zinc-blende MgTe by GW (G0W0 from LDA) → calculated direct gap E_g,dir 3.604 eV; vs measured: band gap 3.6 eV
cubic AgBiCuPd (#216) by PET-MAD-S 1.6 (machine-learned potential) → softest optical mode frequency at q = 0 (negative if unstable) 68.54 cm⁻¹
tetragonal CHfNV (#123) by GGA-PBE → D(E) averaged from about 0.2 eV below to about 0.2 eV above E_F 0.659 states/eV per atom
trigonal ordered CdS0.5Se0.5 (#156), P3m1-ordered, unlike-pair fraction 38% by PBE0@PBE → calculated E_gap 2.29 eV
hexagonal AlC3W4 (#194) by MACE-MPA-0 (machine-learned potential) → average volume per atom 11.7 Å³/atom
La2AlGaO6 (P4/mmm) by GGA-PBEsol → average volume per atom 11.2 Å³/atom
hexagonal CdCo (#187), lattice fixed to that of CoZn by SCAN → D(E) averaged from about 0.2 eV below to about 0.2 eV above E_F 0.780 states/eV per atom, average Fermi velocity 3.654 10⁵ m/s, spin polarization near E_F -68.15 %, largest atomic spin magnetic moment 1.607 Bohr magnetons
trigonal Hf2MoS8Sn (#156) by DFT-LDA → D(E) averaged from about 0.4 eV below to about 0.4 eV above E_F 0.230 states/eV per atom
Eu5Ir3Pb2 (I213) by PBE+U → lattice parameter along the a axis 10.41 angstrom
hexagonal P4STi2 (#187) by LAK (remark: doubtful: it includes the strain energy of another functional's geometry) → enthalpy of formation -0.11 eV atom⁻¹
orthorhombic Hf2KLaO6 (#38), under 8 GPa by PBE0@PBE → calculated direct gap E_g,dir 6.196 eV
L12 Cu3Pt, under 7.5 GPa by GGA-PBE (remark: doubtful) → D(E) averaged from about 0.2 eV below to about 0.2 eV above E_F 0.450 states/eV per atom, average Fermi velocity 5.277 10⁵ m/s